Computed values

1. Al3 As2 N1 (space group P$\bar{3}$m1): DFT (PBEsol) volume per atom 14.6 Å³ per atom
2. C$_2$H$_2$Cl$_4$ (space group P2$_1$/c), under 2 GPa: r2SCAN+D3(BJ) volume per atom 15.6 Å³ per atom
3. niobium gallium carbide MAX phase: DFT (PBEsol) volume per atom 14.2 Å³ per atom
4. Mg2TaS3 (space group P-3m1): DFT (PBEsol) volume per atom 16.3 Å³ per atom
5. intermetallic Ir$_3$Fe$_3$Cu$_2$ (space group Cmmm), biaxial ε$_∥$ = -2.4%, (001) plane: hybrid DFT (HSE06) (remark: doubtful) volume per atom 12.9 Å³ per atom
6. intermetallic Ta$_3$W$_2$Mo$_3$ (space group Immm), +0.8% [010] uniaxial strain: EAM (force field) volume per atom 16.6 Å³ per atom
7. C$_{11}$H$_{24}$Cl$_6$Ga$_2$Te$_2$ (space group P$\bar{1}$), under 1 GPa: rVV10 volume per atom 11.9 Å³ per atom
8. intermetallic IrMo$_4$Al$_5$ (space group P4/mmm): vdW-DF3-opt1 volume per atom 14.9 Å³ per atom
9. intermetallic Mn$_2$Fe$_3$Sn$_3$ (space group Pmmm): DFT (PBEsol) volume per atom 14.7 Å³ per atom
10. CaSb (calcium antimonide) (space group P6$_3$/mmc), biaxial ε$_∥$ = +1.5%, (0001) plane: DFT (r2SCAN) (remark: doubtful: the k-mesh, or the interpolation on it, may be too coarse) volume per atom 33.4 Å³ per atom
11. Pt2CoAl2 (space group I4/mmm): hybrid DFT (HSE06) volume per atom 14.5 Å³ per atom
12. intermetallic Sr$_2$InBi$_5$ (space group I4/mmm), I4/mmm symmetry prior to optimization: HSE03 volume per atom 31.6 Å³ per atom
13. ordered Ni$_3$Si$_{0.5}$Ge$_{0.5}$ (space group R$\bar{3}$m): DFT (PBEsol) volume per atom 10.7 Å³ per atom
14. C1 Mn6 N2 (space group P$\bar{3}$1m): DFT (r2SCAN) (remark: doubtful) volume per atom 10.1 Å³ per atom
15. ordered Sn$_{1.5}$GeSi$_{0.5}$N$_4$ (space group R3m), +0.5% [1$\bar{1}$00] uniaxial strain: DFT (r2SCAN) volume per atom 11.3 Å³ per atom
16. intermetallic Cs$_2$AuBi (space group Cmcm), biaxial ε$_∥$ = +1.5%, (001) plane: DFT (PBEsol) volume per atom 42.9 Å³ per atom
17. TaNi$_2$Si$_2$ (tantalum nickel silicide) (space group I4/mmm): WC volume per atom 12.7 Å³ per atom
18. TiCuAl2 (space group P4/mmm): DFT (r2SCAN) volume per atom 14.4 Å³ per atom
19. Hg3 S1 Se5 Zn3 (space group P3m1), biaxial ε$_∥$ = +1.2%, (0001) plane: Stillinger-Weber (force field) volume per atom 25.2 Å³ per atom
20. intermetallic Cu$_3$Ag (space group Pmm2): SevenNet-l3i5 (machine-learned potential) volume per atom 13.4 Å³ per atom
21. intermetallic Ta$_3$Ni$_4$ (space group I4/mmm), biaxial ε$_∥$ = -1.6%, (110) plane: DFT (r2SCAN) volume per atom 13.4 Å³ per atom
22. CH$_4$N$_2$Te (space group P2$_1$2$_1$2), under 0.5 GPa: rVV10 volume per atom 13.1 Å³ per atom
23. MoCo$_3$Si$_5$ (molybdenum cobalt silicide) (space group P3m1): mBEEF volume per atom 12.9 Å³ per atom
24. LaCo2Ga2 (space group P4/nmm): hybrid DFT (HSE06) volume per atom 16.9 Å³ per atom
25. LaFeGa3 (space group I4mm): DFT (PBEsol) volume per atom 18.8 Å³ per atom
26. C4H8N2O3 (space group P21): HSE06+D3 volume per atom 7.9 Å³ per atom; vs experiment: volume = 8.03 Å³/atom (90 K, diffraction)
27. intermetallic Pt$_3$Cu$_2$ (space group R$\bar{3}$m), under 20 GPa: MEAM (force field) volume per atom 13.0 Å³ per atom
28. L12 titanium trialuminide (space group Pm$\bar{3}$m), biaxial ε$_∥$ = -1.5%, (001) plane: EAM (force field) volume per atom 16.4 Å³ per atom
29. Bi1 Sb1 Se2 Te2 (space group Cm), under 1.5 GPa: DFT (PBEsol) (remark: doubtful: the cells may differ in a second way, such as a distortion that only some of them made, so their differences needn't come from the stated change) volume per atom 27.8 Å³ per atom
30. Cu$_9$In$_2$Ge (copper indium germanide) (space group P4/mmm), biaxial ε$_∥$ = +1%, (110) plane: r2SCAN+SOC volume per atom 13.5 Å³ per atom
31. intermetallic Nb$_2$TiMo (space group P4/mmm), -0.5% [001] uniaxial strain: CHGNet 0.3.0 (machine-learned potential) volume per atom 17.3 Å³ per atom
32. URhAl (space group P-62m), +1.5% uniaxial strain along [0001]: DFT (r2SCAN) volume per atom 18.8 Å³ per atom; vs experiment: unstrained URhAl (P-62m): volume = 18.79 Å³/atom (diffraction)